Computed values

wurtzite CuI (P63mc) (+1.6% uniaxial strain along [0001]) was studied in DFT-PBE, where its E_strain equals 1.239 meV per atom and its σ_uniaxial (tensile > 0) equals 0.961 GPa. Within DFT-PBE, WNbO4 (#65) (+1% (001) biaxial strain) is found to have a density of states within about 0.2 eV of the Fermi energy of 0.516 states/eV per atom, an E_strain of 3.752 meV per atom and a mean in-plane stress (negative in compression) of 5.098 GPa. Within PET-OMAD-S (machine-learned potential), Ti2ZrHfSi4 (#6) (ε_[001] = +3%, uniaxial) is found to have a V/N of 16.0 Å³/atom. AlGa6InN8 (#111) (-1.2% (001) biaxial strain) was studied in HSE06@PBE, where its computed band gap Eg equals 2.59 eV. CrInBr3 (#14) was studied in rev-vdW-DF2, where its a equals 4.123 angstrom, its lattice constant b equals 14.79 angstrom, its unit-cell parameter c equals 9.286 angstrom, its ρ_calc equals 4.781 g/cm³, its average nearest-neighbor distance ⟨dNN⟩ equals 2.661 angstrom and its conventional unit-cell parameter β equals 94.28 degrees. wurtzite GaP (P63mc) was studied in GW (G₀W₀@LDA), where its computed minimum direct band gap equals 2.094 eV. Measurements on GaP (P63mc) find a band gap of 2.19 eV (nanostructure, film, 10 K, photoluminescence excitation). Cs2FBr (#127) was studied in vdW-DF-C09, where its Debye temperature from elastic wave velocities equals 153.8 K. Within PBE+D3(BJ), AgBa2Sb (#225) (+0.5% (110) biaxial strain) is found to have a V/N of 35.2 Å³/atom. Within DFT-PBE, Be3Cd3SSe5 (#156) (-1.5% (0001) biaxial strain) is found to have a relative change in the (0001) interplanar spacing of 0.785 %. In3ScN4 (#221) (ε_[111] = +1.2%, uniaxial) was studied in PBE0 (remark: doubtful: the step to a band edge, which was taken from another method's bands, may not hold here), where its computed minimum direct band gap equals 2.143 eV. Mg4ScNbO8 (I-4) was studied in DFT (LDA) (remark: doubtful), where its directionally averaged hole effective mass (harmonic mean) equals 5.464 m_e. Mo3W2 (#166) was studied in AM05, where its density of states within about 0.2 eV of the Fermi energy equals 0.777 states/eV per atom. Within MACE-MPA-0 (machine-learned potential), NiFeMn2 (#123) (ε_[110] = -0.75%, uniaxial) is found to have a V/N of 12.0 Å³/atom. GaSbSe2Te (#160) was studied in PBE+D3(BJ), where its ρ_calc equals 6.242 g/cm³, its average nearest-neighbor distance ⟨dNN⟩ equals 2.736 angstrom, its a equals 3.972 angstrom, its unit-cell parameter c equals 27.87 angstrom and its average Ga-site bond length (6 nearest neighbors) equals 2.768 angstrom. Within DFT-PBE, Al (Fm-3m) is found to have a density of states within about 0.2 eV of the Fermi energy of 0.392 states/eV per atom, an avg. Fermi velocity vF of 14.95 10⁵ m/s, a GH of 31.48 GPa, a VRH-averaged elastic modulus E of 83.31 GPa, an elastic modulus C11 of 114.4 GPa and an elastic modulus C12 of 60.73 GPa. Experiment gives it a shear modulus of 27.2 GPa (A1 (fcc), polycrystal), a Young's modulus of 70 GPa (fcc), a C11 of 108 GPa (fcc) and a C12 of 61 GPa (single crystal, 300 K). Within DFT (LDA), TiZrSr2O6 (#87) is found to have a computed minimum direct band gap of 2.545 eV.